Simulation summary

At the r²SCAN level, a (111)-oriented slab of Pt3Mn (about 9 Å thick, with tantalum in place of the outermost manganese) shows an electron spin polarization in an energy window around EF of 16.41 % and a highest spin magnetic moment among all atomic sites of 4.120 μ_B.
According to GGA-PBEsol, a (010)-oriented surface of InNi2Sb (Pmn2_1, no. 31) (18.3 Å thick film) has a computed energy band gap of 0.00 eV.
According to GGA-PBEsol, a (11-20)-oriented surface of ordered Ga0.5Al0.5As (P3m1, no. 156) (4.0 Å thick film) has a computed Eg^dir of 1.893 eV.
At the r²SCAN level, the (10-10) surface of wurtzite BP (P63mc) (8.3 Å film) shows an ionization energy of 5.32 eV.
At the GGA-PBEsol level, a B(Sn) center in zincblende Sn0.5Si0.5 (substituted fraction x = 1/16) shows a cell length a of 5.896 angstrom, an average nearest-neighbor distance at the 4-coordinate dopant site of 2.084 angstrom and an atomic volume change ΔΩ/Ω0 of -4.774 %.
According to RPBE, WC-type MoN (P-6m2) has an atomic volume of 10.3 A^3/atom. In experiments on MoN (P63mc), the volume is 10.01 Å³/atom (diffraction).
According to HSE06@PBE, a (110)-oriented slab of CdTe (about 14 Å thick, with sulfur in place of the outermost tellurium) has an EA of 4.22 eV.
According to GGA-PBEsol, a (010)-oriented surface of ordered Ta0.5Nb0.5P (Pmm2, no. 25) (14.9 Å thick film) has an E_vac − EF of 4.66 eV.
According to GGA-PBE, Ti substituting for Hf in HfNb3C4 (R-3m) (1 in 4) has a near-Fermi-level density of states (DOS, window half-width ≈ 0.4 eV) of 0.340 states/eV per atom.
According to PBE+D3(BJ), an atomically thin sheet of Sn2Ge2SeS7 (remark: doubtful) has an ionization energy of 6.68 eV.
At the GGA-PBEsol level, a Bi(Si) center (site 4 of 4) in PdTi3Si4 (Pm, no. 6) (x_Bi = 25%) shows a near-Fermi-level density of states (DOS, window half-width ≈ 0.4 eV) of 0.558 states/eV per atom.
At the GGA-PBEsol level, a (11-20)-oriented surface of InTi2C MAX phase (7.8 Å thick film) shows an E_vac − EF of 3.44 eV.
At the RPBE level, ordered W0.75Mo0.25B2 (P3m1, no. 156) shows a near-Fermi-level density of states (DOS, window half-width ≈ 0.4 eV) of 0.288 states/eV per atom.
At the B3LYP level, In substituting for Si (site 3 of 3) in SnGe2Si3N8 (Pm) (11.1% In) (remark: doubtful) shows a total magnetization of the cell of 1 μ_B.
According to r²SCAN, a N(O) center (next to 2 Mg) in ZnCdMg2S2O2 (Pm, no. 6) (x_N = 25%) (remark: doubtful) has a highest spin magnetic moment among all atomic sites of 0.534 μ_B.
At the SevenNet-0 (machine-learned potential) level, a (11-20)-oriented surface of SnCoMn (P6_3/mmc, no. 194) (8.6 Å thick film) shows a surface energy σ of 0.98 J/m^2.